Calculated properties

LaTiO3 [P-3m1], at 2.5 GPa by DFT (PBE) => lattice parameter a 3.682 angstrom, cell length c 11.17 angstrom, mass per unit volume 5.944 g/cm3, mean nearest-neighbor separation 2.172 angstrom, smallest first-neighbour distance of titanium 1.943 angstrom, distance from titanium to the furthest atom in its first coordination sphere 2.157 angstrom
Ti$_{2}$V$_{2}$Mn$_{2}$FeCo [P4mm, tetragonal], -1% uniaxial strain along [001] by DFT (PBEsol) => lattice parameter a 4.082 angstrom, cell length c 5.710 angstrom, mass per unit volume 7.371 g/cm3, mean nearest-neighbor separation 2.467 angstrom, smallest first-neighbour distance of cobalt 2.491 angstrom, distance from cobalt to the furthest atom in its first coordination sphere 2.954 angstrom
SrAuSi$_{3}$ [I4mm, tetragonal] by DFT (PBEsol) => lattice parameter a 4.380 angstrom, cell length c 9.898 angstrom, mass per unit volume 6.451 g/cm3, mean nearest-neighbor separation 2.648 angstrom, smallest first-neighbour distance of silicon 2.488 angstrom, distance from silicon to the furthest atom in its first coordination sphere 2.517 angstrom [observed: a = 4.409, c = 9.947 Å]
MoO$_{3}$-II, -0.8% uniaxial strain along [010] by rVV10 => lattice parameter a 3.951 angstrom, cell length b 3.686 angstrom, cell length c 7.286 angstrom, mass per unit volume 4.628 g/cm3, mean nearest-neighbor separation 1.775 angstrom, smallest first-neighbour distance of molybdenum 1.692 angstrom [observed: MoO3 (P21/m): a = 3.954, b = 3.687, c = 7.095 Å (on the paper's own axes); unstrained MoO3 (rhombic, Pnma): density 4.7 g/cm³]
Mg$_{2}$Cd$_{6}$S$_{3}$Se$_{5}$ [Cm, monoclinic], -1% biaxial strain in the (001) plane by r2SCAN meta-GGA => lattice parameter a 28.23 angstrom, cell length b 4.204 angstrom, cell length c 7.424 angstrom, mass per unit volume 4.727 g/cm3, mean nearest-neighbor separation 2.548 angstrom, smallest first-neighbour distance of sulfur 2.432 angstrom
SrPd$_{2}$BiP [I4mm, tetragonal] by r2SCAN meta-GGA => lattice parameter a 4.465 angstrom, cell length c 11.00 angstrom, mass per unit volume 8.188 g/cm3, mean nearest-neighbor separation 2.674 angstrom
Cu$_{2}$ZnSnSe$_{4}$ [I-42m, tetragonal] by r2SCAN meta-GGA => lattice parameter a 5.690 angstrom, cell length c 11.42 angstrom, mass per unit volume 5.632 g/cm3, mean nearest-neighbor separation 2.439 angstrom, smallest first-neighbour distance of zinc 2.473 angstrom, distance from zinc to the furthest atom in its first coordination sphere 2.473 angstrom [observed: a = 5.681, c = 11.34 Å (stannite, 300 K), density 5.675 g/cm³ (stannite, 300 K, X-ray)]
BaSrTi$_{2}$O$_{6}$ [P4/mmm, tetragonal], -1% uniaxial strain along [110] by DFT (PBE) => lattice parameter a 5.621 angstrom, cell length c 3.992 angstrom, mass per unit volume 5.486 g/cm3, mean nearest-neighbor separation 2.148 angstrom, smallest first-neighbour distance of titanium 1.974 angstrom, distance from titanium to the furthest atom in its first coordination sphere 2.000 angstrom
Ba2TaSnO6 [P4/mmm] by DFT (PBE) => lattice parameter a 4.189 angstrom, cell length c 8.559 angstrom, mass per unit volume 7.412 g/cm3, mean nearest-neighbor separation 2.229 angstrom
TbMn$_{9}$In$_{2}$ [P6$_{3}$/mmc, hexagonal] by DFT (PBE) => lattice parameter a 5.139 angstrom, cell length c 15.61 angstrom
Co3O4 [Fd-3m], +1.6% biaxial strain in the (111) plane by DFT (PBEsol) => lattice parameter a 8.016 angstrom, mass per unit volume 6.215 g/cm3, mean nearest-neighbor separation 1.904 angstrom, smallest first-neighbour distance of oxygen 1.901 angstrom, distance from oxygen to the furthest atom in its first coordination sphere 1.918 angstrom, out-of-plane strain ε$_{⊥}$ for the (111) orientation -1.605 % [observed: unstrained Co3O4 (spinel, Fd-3m): a = 8.11 Å, density 6.17 g/cm³ (X-ray density)]
monoclinic Na$_{2}$CO$_{3}$, -1% biaxial strain in the (010) plane by r2SCAN meta-GGA => lattice parameter a 8.709 angstrom, cell length b 5.307 angstrom, cell length c 5.867 angstrom, mass per unit volume 2.668 g/cm3, mean nearest-neighbor separation 1.653 angstrom, smallest first-neighbour distance of sodium 2.257 angstrom [observed: Na2CO3 (C2/m): a = 8.92, b = 5.245, c = 6.05 Å (single crystal, 295 K, single-crystal X-ray diffraction, on the paper's own axes); unstrained Na2CO3 (C2/m): density 2510 kg/m³ (323 to 373 K)]
phenacite-type Ge$_{3}$N$_{4}$, +3% biaxial strain in the (0001) plane by DFT (PBEsol) => lattice parameter a 8.298 angstrom, cell length c 3.048 angstrom, mass per unit volume 5.004 g/cm3, mean nearest-neighbor separation 1.857 angstrom, smallest first-neighbour distance of nitrogen 1.854 angstrom, distance from nitrogen to the furthest atom in its first coordination sphere 1.890 angstrom [observed: unstrained Ge3N4 (hexagonal): density 5.25 g/cm³ (powder, 298 K); unstrained Ge3N4 (β, P63/m): a = 8.028, c = 3.077 Å]
Ti$_{3}$C$_{2}$Si MAX phase by DFT (PBEsol) => lattice parameter a 3.042 angstrom, cell length c 17.59 angstrom, mass per unit volume 4.611 g/cm3, mean nearest-neighbor separation 2.190 angstrom [observed: a = 3.06, c = 17.67 Å (MAX phase), density 4.52 g/cm³ (theoretical density from lattice parameters)]
4H-ZnS, -1.5% biaxial strain in the (0001) plane by DFT (PBE) => lattice parameter a 3.791 angstrom, cell length c 12.71 angstrom, mass per unit volume 4.093 g/cm3, mean nearest-neighbor separation 2.338 angstrom, smallest first-neighbour distance of zinc 2.338 angstrom, distance from zinc to the furthest atom in its first coordination sphere 2.356 angstrom [observed: unstrained ZnS (4H, P63mc): a = 3.81, c = 12.45 Å; unstrained ZnS (phase not stated): density 4 g/cm³]
ordered Si$_{0.5}$Ge$_{2.5}$N$_{4}$ [Pm, monoclinic], +2.4% uniaxial strain along [010] by DFT (PBE) => lattice parameter a 7.993 angstrom, cell length b 3.152 angstrom, cell length c 8.013 angstrom, mass per unit volume 4.774 g/cm3, mean nearest-neighbor separation 1.826 angstrom, smallest first-neighbour distance of nitrogen 1.746 angstrom
Hg$_{5}$SSe$_{2}$Te$_{2}$ [R3m, rhombohedral] by DFT (PBE) => lattice parameter a 4.507 angstrom, cell length c 55.27 angstrom, mass per unit volume 7.418 g/cm3, mean nearest-neighbor separation 2.712 angstrom
ordered Ta$_{0.8}$Nb$_{0.2}$C [I4/mmm, tetragonal] by DFT (PBE) => lattice parameter a 3.166 angstrom, cell length c 22.38 angstrom, mass per unit volume 12.98 g/cm3, mean nearest-neighbor separation 2.231 angstrom, smallest first-neighbour distance of niobium 2.239 angstrom, distance from niobium to the furthest atom in its first coordination sphere 2.249 angstrom
ordered Sn$_{1.5}$Ge$_{1.5}$N$_{4}$ [R-3m, rhombohedral], +0.75% biaxial strain in the (0001) plane by DFT (PBEsol) => lattice parameter a 6.143 angstrom, cell length c 15.07 angstrom, mass per unit volume 6.940 g/cm3, mean nearest-neighbor separation 2.047 angstrom, smallest first-neighbour distance of germanium 2.026 angstrom, distance from germanium to the furthest atom in its first coordination sphere 2.069 angstrom
ordered InP$_{0.5}$As$_{0.5}$ [P-4m2, tetragonal], +2% biaxial strain in the (110) plane by DFT (PBE) => lattice parameter a 4.294 angstrom, cell length c 6.192 angstrom, mass per unit volume 4.885 g/cm3, mean nearest-neighbor separation 2.632 angstrom, smallest first-neighbour distance of phosphorus 2.617 angstrom, distance from phosphorus to the furthest atom in its first coordination sphere 2.617 angstrom
HfSiC$_{2}$ [Cm, monoclinic] by DFT-LDA => lattice parameter a 26.85 angstrom, cell length b 3.201 angstrom, cell length c 5.546 angstrom, mass per unit volume 8.197 g/cm3, mean nearest-neighbor separation 1.969 angstrom, β (conventional cell) 101.5 °
Hf$_{3}$Mo$_{3}$C$_{2}$N$_{4}$ [P-3m1, trigonal] by r2SCAN meta-GGA => lattice parameter a 3.073 angstrom, cell length c 16.73 angstrom, mass per unit volume 10.96 g/cm3, mean nearest-neighbor separation 2.242 angstrom, smallest first-neighbour distance of nitrogen 2.228 angstrom, distance from nitrogen to the furthest atom in its first coordination sphere 2.289 angstrom
InFe$_{3}$O$_{6}$ [R3, rhombohedral] by DFT (PBEsol) => lattice parameter a 5.135 angstrom, cell length c 13.83 angstrom, mass per unit volume 5.967 g/cm3, mean nearest-neighbor separation 1.950 angstrom, smallest first-neighbour distance of oxygen 1.927 angstrom, distance from oxygen to the furthest atom in its first coordination sphere 2.262 angstrom
Pt$_{4}$S$_{3}$Se$_{4}$Te [Pm, monoclinic], +2% biaxial strain in the (001) plane by rev-vdW-DF2 => lattice parameter a 7.488 angstrom, cell length b 3.754 angstrom, cell length c 9.371 angstrom, mass per unit volume 8.323 g/cm3, mean nearest-neighbor separation 2.390 angstrom, smallest first-neighbour distance of tellurium 2.602 angstrom